| formula | symmetry | system | observed | method | remark | result |
|---|---|---|---|---|---|---|
| InAlPSb | R3m | +1.2% uniaxial strain along [1-100] | - | PBEsol0 | - | calculated direct gap E$_{g}$,dir 0.705 eV |
| In2Al2P3As | R3m | - | - | r²SCAN | - | wavenumber of the lowest-lying optical phonon at the Brillouin zone centre (negative if imaginary) 42.29 1/cm |
| barium stannate | Cmcm | - | BaSnO3 (Pm-3m): volume 13.87 Å³/atom (diffraction) | PBEsol | - | V/N 14.4 Å³ per atom |
| Ta-Ir-Cu-Al compound TaIrCuAl | F$\bar{4}$3m | - | - | PBEsol | - | V/N 14.4 Å³ per atom |
| BaHCl$_{2}$ | P2/m | - | - | PET-OMat-S (machine-learned potential) | - | ΔE$_{f}$ -2.05 eV atom⁻¹ |
| Pt-Cu compound PtCu | P4/nmm | on the lattice of PtAu | - | PBEsol | doubtful | Drude plasma energy ħω_p along the c axis 4.153 eV |
| niobium germanium carbide MAX phase | - | - | - | HSE06 | - | mean density of states in a window of roughly ±0.2 eV centred on E$_{F}$ 0.279 states/eV per atom |
| Ruddlesden–Popper Ti$_{3}$Sr$_{4}$O$_{10}$ | - | -0.8% biaxial strain in the (110) plane | unstrained Ti3Sr4O10 (I4/mmm): static permittivity 76.1 (ceramic, at 2.2 GHz) | r²SCAN | - | static dielectric constant κ 340.6 |
| Hf$_{4}$CO$_{3}$ | Pm$\bar{3}$m | - | - | PBEsol | - | wavenumber of the lowest-lying optical phonon at the Brillouin zone centre (negative if imaginary) -165.4 1/cm |
| potassium scandium oxide (KScO$_{2}$) | P6$_{3}$/mmc | - | - | PBEsol | - | static dielectric constant κ 16.5 |
| SiSn | Pmma | +3.6% biaxial strain in the (001) plane | - | r²SCAN | - | E$_{strained}$ − E$_{unstrained}$ 22.09 meV atom⁻¹; avg. in-plane stress (+ = tension) 3.485 GPa |
| Hg-Rh-Ni-In compound HgRhNiIn | F$\bar{4}$3m | - | - | WC | - | V/N 15.9 Å³ per atom |
| Zn$_{3}$PbS$_{3}$Te | P3m1 | - | - | HSE06 | - | V/N 25.5 Å³ per atom |
| NaAcSbH | P-6m2 | -1% uniaxial strain along [0001] | - | HSE06 | - | wavenumber of the lowest-lying optical phonon at the Brillouin zone centre (negative if imaginary) 72.82 1/cm |
| beryllium mercury cadmium sulfide (BeHg$_{2}$Cd$_{2}$S$_{5}$) | Imm2 | - | - | LAK | doubtful: it includes the strain energy of another functional's geometry | ΔE$_{f}$ -0.56 eV atom⁻¹ |
| RbNaZn2Bi2 | P-3m1 | - | - | PBEsol | without LO-TO splitting | maximum zone-center phonon frequency (no LO-TO splitting) 182 1/cm |
| Sc-Zn-Al compound Sc$_{2}$ZnAl$_{3}$ | R$\bar{3}$m | - | - | r²SCAN-L | - | mean density of states in a window of roughly ±0.2 eV centred on E$_{F}$ 0.696 states/eV per atom |
| c-boron nitride | - | +1% uniaxial strain along [001] | unstrained BN (F-43m): volume 5.91 Å³/atom (diffraction) | r²SCAN | - | V/N 5.9 Å³ per atom |
| rubidium silver telluride (RbAgTe) | P6$_{3}$/mmc | - | - | PET-OMat-S+D3(BJ) (machine-learned potential) | without LO-TO splitting | maximum zone-center phonon frequency (no LO-TO splitting) 140 1/cm |
| TiIrCoAl | F-43m | - | - | MN12-SX | - | magnetization M 0.25 μB per atom |
| ZnCdSi$_{2}$SbP$_{3}$ | P1 | at 6 GPa | - | r²SCAN | - | wavenumber of the lowest-lying optical phonon at the Brillouin zone centre (negative if imaginary) 63.78 1/cm |
| Mo2Pd5Ir | Amm2 | - | - | PBEsol | - | V/N 14.5 Å³ per atom |
| gold mercury lead telluride (Au$_{2}$HgPbTe$_{4}$) | I$\bar{4}$2m | - | - | r²SCAN+SOC | - | V/N 34.0 Å³ per atom |
| HgCd$_{3}$S$_{3}$Te | Cm | - | - | r²SCAN+D3(BJ)-ATM | - | electron effective mass m* 0.10 m_e |
| Nb$_{3}$VC$_{2}$N$_{2}$ | P3m1 | - | - | HSE06 | - | ΔE$_{f}$ -0.72 eV atom⁻¹ |
| SrCdAsI | R-3m | -2% biaxial strain in the (0001) plane | - | HSE06+D3(BJ) | - | wavenumber of the lowest-lying optical phonon at the Brillouin zone centre (negative if imaginary) 32.77 1/cm |
| AgGaSTe | I212121 | - | - | rev-vdW-DF2 | - | ΔE$_{f}$ -0.38 eV atom⁻¹ |
| Zr-V-In compound Zr$_{2}$VIn | P4/mmm | - | - | r²SCAN | - | ΔE$_{f}$ -0.14 eV atom⁻¹ |
| Ag-Pd-Al compound AgPd$_{3}$Al$_{3}$ | Imm2 | - | - | r²SCAN+D3(BJ) | - | V/N 14.8 Å³ per atom |
| GeGaAsTe | P3m1 | - | - | r²SCANh | doubtful: the step to a band edge, which was taken from another method's bands, may not hold here | calculated direct gap E$_{g}$,dir 0.474 eV |
| Ti3Rh2Ag | P4/mmm | - | - | rev-vdW-DF2 | - | V/N 15.5 Å³ per atom |
| TaVCSi | P-3m1 | - | - | PET-OMAD-S (machine-learned potential) | without LO-TO splitting | maximum zone-center phonon frequency (no LO-TO splitting) 680 1/cm |